Al₂Mg₆Sr (#123), neutral interstitial N, 72-atom cell, from the pure elements; HSE06 (remark: doubtful: it includes the strain energy of another functional's geometry); formation energy -0.72 eV
NbEuNaKO₅ (#129); r²SCAN (remark: doubtful: it includes the strain energy of another functional's geometry); formation energy -2.82 eV per atom
Cd3Zn2Te5 (Cm); BEEF-vdW; directional harmonic mean hole mass ⟨1/mh*⟩⁻¹ 0.177 m_0
Rh₅Sr₂Ge₄ (#69), substitutional Sb impurity at the Ge site, 1 in 12; vdW-DF3-opt1 (remark: doubtful: it includes the strain energy of another functional's geometry); substitution energy E_sub 0.38 eV
Ga₃NiPt₄Y₂ (#21); GGA-PBEsol; D(E) averaged from about 0.4 eV below to about 0.4 eV above EF 0.542 states/eV per atom
PrNi5 (P6/mmm); GGA-PBEsol; magnetic moment per atom 0.05 μ_B/atom
NbRu2Li (Fm-3m); LDA; D(E) averaged from about 0.4 eV below to about 0.4 eV above EF 0.796 states/eV per atom
Al₃In₄P₆As (#160), substitutional Ge impurity at the In site (site 1 of 4), 1 in 12; GGA-PBEsol (remark: doubtful); substitution energy E_sub 1.08 eV
D022 NbAl3 (I4/mmm); r²SCAN; D(E) averaged from about 0.4 eV below to about 0.4 eV above EF 0.153 states/eV per atom
SnFeMn₂ (#216), neutral Fe monovacancy, 32-atom cell; PBEsol+DMFT; largest paramagnetic-state d-shell local moment at long times 3.040 μB; largest instantaneous d-shell magnetic moment 3.311 μB
ZrRh8Sb2 (Immm); r²SCAN; D(E) averaged from about 0.4 eV below to about 0.4 eV above EF 0.748 states/eV per atom
Zn₄PtY₅ (#123); r²SCAN; formation energy -0.59 eV per atom
GeSiC (#1), neutral antisite Si on the Ge sublattice (site 4 of 4), 48-atom cell, from the pure elements; PET-OMAD-S (machine-learned potential); formation energy -0.54 eV
(101̄0) GaMg₂ surface (#189), 6.7 Å film; r²SCAN+SOC (remark: doubtful: it includes the strain energy of another functional's geometry); surface energy per unit area 0.81 J/m²
cubic NbC, substitutional Fe impurity at the Nb site, 1 in 27; GGA-PBEsol; D(E) averaged from about 0.4 eV below to about 0.4 eV above EF 0.386 states/eV per atom; spin polarisation near the Fermi level -3.66 %
Ag₄Ba₂SbAs₃ (#115), neutral Ag monovacancy (site 3 of 3), 30-atom cell; HSE06; D(E) averaged from about 0.4 eV below to about 0.4 eV above EF 0.326 states/eV per atom
Bi₂Sb₄S₄Te₅ (#8), sheet, 2 layers; HSE06+D3(BJ) (remark: doubtful); electron affinity χ 4.55 eV
Ga2Al3As5 (Cm), (010) surface, 4.0 Å film; vdW-DF3-opt2 (remark: doubtful: it includes the strain energy of another functional's geometry); surface energy per unit area 0.69 J/m²
NiYMg₂ (#63); TM; calculated electronic band gap 0.00 eV
(100) Pd₄Nb surface (#87), 9.4 Å film; r²SCAN+rVV10; D(E) averaged from about 0.2 eV below to about 0.2 eV above EF 0.631 states/eV per atom
(110) Zn₂ZrY surface (#225), 9.6 Å film; r²SCAN; mean NN distance 2.891 Å; geometric slab thickness excluding atomic radii 7.569 Å; shortest interatomic contact 2.834 Å
NiPt₂Y₃ (#11); r²SCAN; formation energy -1.05 eV per atom
CdBi2PbO6 (R3), F substituting for O (site 1 of 2), 1 in 24; r²SCAN+rVV10 (remark: doubtful: it includes the strain energy of another functional's geometry); substitution energy E_sub -0.97 eV
Li₆NCl₃ (#164); TASK; effective mass of electrons 0.51 m_0
tetragonal SiS2 (I-42d); RPA@r²SCAN; formation energy -0.86 eV per atom [experiment: SiS2 (Ibam): formation enthalpy = -250 kJ/mol (298 K, thermochemical tables)]
Co₈Ru (#139); TM (remark: doubtful: it includes the strain energy of another functional's geometry); formation energy 0.09 eV per atom
Au₂Nb (#191), substitutional Li impurity at the Au site, 1 in 18; r²SCAN+SOC; D(E) averaged from about 0.4 eV below to about 0.4 eV above EF 0.356 states/eV per atom
ZrBi₂Ag₂O₄Se₂ (#139); HSE06; calculated electronic band gap 1.37 eV
HfPo (#194); PET-MAD-S 1.6 (machine-learned potential); mean atomic volume 25.3 A^3/atom [experiment: volume = 23.95 Å³/atom (diffraction)]
Rb2PdSe2 (Immm), Cs substituting for Rb, 1 in 16; GGA-PBEsol; substitution energy E_sub -0.03 eV
Au₂YMg (#123), neutral Au monovacancy, 32-atom cell, from the pure elements; LAK (remark: doubtful: it includes the strain energy of another functional's geometry); formation energy 1.36 eV
Hg4ZnSeTe4 (I-4); PBE0-1/3; calculated widest band gap in the vicinity of the Fermi level 0.680 eV; calculated gap between the highest occupied and lowest unoccupied levels 0.680 eV